Calculated properties

crystal, symmetry, case, theory, remark, result, expt.
Sn2TiZrSe8, "P2/m, monoclinic", -, optB88-vdW, -, density of states within about 0.4 eV of the Fermi level 0.317 states/eV per atom, -
Co3NiSi4, P21, -, GGA-PBE, -, lattice constant a 4.453 Å; lattice constant b 4.459 Å; lattice constant c 8.921 Å; density 6.522 g/cm³; mean distance to the nearest neighbour 2.333 Å; β of the conventional cell 90.19 °, -
ZrFe2PbO6, "P4/mmm, tetragonal", under 6 GPa pressure, GGA-PBEsol, doubtful, spin polarisation near the Fermi level -54.39 %, -
cinnabar-type mercury telluride, -, -, PBE+D4, -, computed smallest direct gap 0.593 eV, "HgTe (zincblende, F-43m): band gap = 0.0 eV (298 K, zero-gap, direct)"
In4TeSeS2, -, "nanosheet, +2% in-plane uniaxial strain perpendicular to the shortest lattice vector, other dimensions fixed", GGA-PBE, -, "hole mass (harmonic mean over directions) 0.297 m_e; energy relative to the unstrained cell 1.608 meV/atom; uniaxial stress, positive in tension 0.950 N/m", -
Al2H3P3O9, "P63/m, hexagonal", -, r2SCAN+rVV10, -, volume 11 Å³ per atom, "volume = 11.26 Å³/atom (291 K, diffraction)"
Ga3Ru, "P42/mnm, tetragonal", -, vdW-DF-cx, -, electron effective mass 0.65 electron masses, -
CoRh, "P3m1, trigonal", -, DFT-LDA, not the ground state; doubtful: it includes the strain energy of another functional's geometry, formation energy 0.1 eV per atom, -
Hg2SeTe, "Pmc21, orthorhombic", same cell size and shape as Pb2SeTe, GGA-PBEsol, -, mean distance to the nearest neighbour 2.699 Å; mean distance from the Hg site to its 6 nearest neighbours 3.291 Å, -
AlGaAs2, "P3m1, trigonal", "under biaxial strain of -2.4% in the (0001) plane, other dimensions fixed", GFN1-xTB (tight binding), -, "energy relative to the unstrained cell 13.29 meV/atom; mean in-plane stress, positive in tension -4.136 GPa", -
SnZnAu2Se4, "Aem2, orthorhombic", -, HSE, -, computed band gap 0.0 eV, -
TaNb4CN4, P3m1, +2.25% shear strain between [11-20] and [0001], GGA-PBE, -, mean distance to the nearest neighbour 2.208 Å; shortest distance from Ta to its first shell of neighbours 2.198 Å; longest distance from Ta to its first shell of neighbours 2.261 Å, -
B20 CoSi, P213, -3% biaxial strain in the (001) plane, GGA-PBEsol, -, density 7.091 g/cm³; mean distance to the nearest neighbour 2.254 Å; shortest distance from Si to its first shell of neighbours 2.254 Å; longest distance from Si to its first shell of neighbours 2.738 Å; strain normal to the (001) plane 2.661 %, "unstrained CoSi (B20, P213): density = 6.5 g/cm³"
ilmenite-type zinc metatitanate, -, +1.2% (11-20) biaxial strain, MACE-MPA-0 (machine-learned potential), -, volume 11 Å³ per atom, -
RuIn3, P42/mnm, -, MACE-MPA-0 (machine-learned potential), -, volume 23 Å³ per atom, -
Bi2S3, -, sheet, GGA-PBEsol, -, electron effective mass 0.26 electron masses, -